At the r2SCAN level, NiGa14AlO24 (P1) shows a volume of 10 Å³/atom. According to r2SCAN, Li<sub>6</sub>Ag<sub>5</sub>Cd (C2/m, no. 12) has a volume of 16 Å³/atom. At the r2SCAN level, Ba<sub>3</sub>Pd<sub>2</sub>Zn (Pnma, no. 62) shows a volume of 33 Å³/atom. At the r2SCAN level, Ni<sub>5</sub>Al<sub>6</sub> (Immm, no. 71) shows a volume of 13 Å³/atom. According to r2SCAN+U, Ca3Co16SnO32 (R3m) has a volume of 11 Å³/atom. At the r2SCAN level, Rh<sub>5</sub>In<sub>7</sub> (I4mm, no. 107) shows a volume of 20 Å³/atom. According to HSE06, Ba<sub>2</sub>ThO<sub>4</sub> (Pbam, no. 55) has a volume of 19 Å³/atom. According to r2SCAN, CdBeSi<sub>2</sub>N<sub>4</sub> (I-4, no. 82) has a volume of 10 Å³/atom. According to r2SCAN+rVV10, Ag<sub>18</sub>Bi<sub>5</sub>WSe<sub>18</sub> (P1, no. 1) has a volume of 23 Å³/atom. At the r2SCAN level, CuSi23O48 (C2) shows a volume of 13 Å³/atom. According to r2SCAN, Ca<sub>5</sub>MgO<sub>6</sub> (C2/m, no. 12) has a volume of 13 Å³/atom. At the r2SCAN+rVV10 level, Cu<sub>2</sub>AlSe<sub>3</sub> (Cc, no. 9) shows a volume of 21 Å³/atom. According to r2SCAN, cubic Sc2O3 (Ia-3) has a volume of 12 Å³/atom. In the lab, Sc2O3 (Ia-3) shows a volume of 11.96 Å³/atom (diffraction). According to r2SCAN, HfPt<sub>5</sub>Si (P4/mmm, no. 123) has a volume of 16 Å³/atom. At the r2SCAN level, YCo<sub>3</sub>Ga<sub>2</sub> (P6/mmm, no. 191) shows a volume of 15 Å³/atom. Experimentally, YCo3Ga2 (P6/mmm) has a volume of 15.18 Å³/atom (diffraction). At the r2SCAN level, VCuAl<sub>2</sub> (P4/mmm, no. 123) shows a volume of 14 Å³/atom.